First-principles data

formula; space group; case; lab value; functional; theoretical band gap [eV]
CHF3; P63; under an applied pressure of 3 GPa; -; HSE06+D3; 12.01
Cs4SrCaMg2Bi4; Fmm2; -; -; DFT-PBEsol; 0.66
Sc4CSeS2; P-1; -1.2% equibiaxial strain in (001); -; DFT-PBEsol; 0.00
Sr3Bi2O4Te2; R-3m; -; -; rVV10; 0.74
MoW3Se7Te; P3m1; -; -; DFT (LDA); 0.67
BaHfP2; P4/nmm; with the lattice vectors of BaTiP2; -; DFT-HSE06; 0.00
Fe8Au; Immm; collinear AFM, moments changing sign from one (001) plane to the next; -; HSE03; 0.00
B5NPAs3; Imm2; -; -; mBJ; 1.04
K6Fe2O5; Cm; +1.6% uniaxial strain along [001]; -; DFT-HSE06; 2.68
Ca2Ti2SnO8; C2/m; -; -; LDA+U; 3.26
Mg7Zn; P-6m2; +0.5% uniaxial strain along [1-100]; -; DFT (LDA); 0.00
K2CdSnI6; R3; -; -; GW (G0W0@r²SCAN); 2.42
ZnSnSeTe; Amm2; -; -; DFT-HSE06; 0.00
Pt3HgIn2; P4/mmm; -; -; DFT-HSE06; 0.00
Rh4CoSi2; R-3m; all spins aligned parallel; -; optB86b-vdW; 0.00
Zr2CoNi; Amm2; -1% uniaxial strain along [001]; -; DFT-r2SCAN; 0.00
WTiS2Se2; P-6m2; -; -; r²SCAN+D3(BJ); 0.00
SrMgHg2In2; P-3m1; with the lattice vectors of SrMgAg2In2; -; WC; 0.00
Pb3CdTe4; P-43m; with the lattice vectors of Pb3ZnTe4; -; DFT-r2SCAN; 0.35
PtTe2O8; C2/m; -; -; TM; 1.37
ScNbO4; I41/amd; -; ScNbO4 (monoclinic wolframite-type, P2/c): band gap = 4.8 eV (powder, UV-vis diffuse reflectance); DFT-PBEsol; 3.47
CaInBr3; Pnma; -; -; HSE06@PBE; 3.20
C2H6Hg; P21/c; under an applied pressure of 0.5 GPa; -; HSE06+D3; 5.11
alpha-SrAl2O4; -; -1% equibiaxial strain in (010); unstrained SrAl2O4 (P21): optical gap = 6.5 eV (onset of fundamental absorption in VUV spectra); revM11; 11.50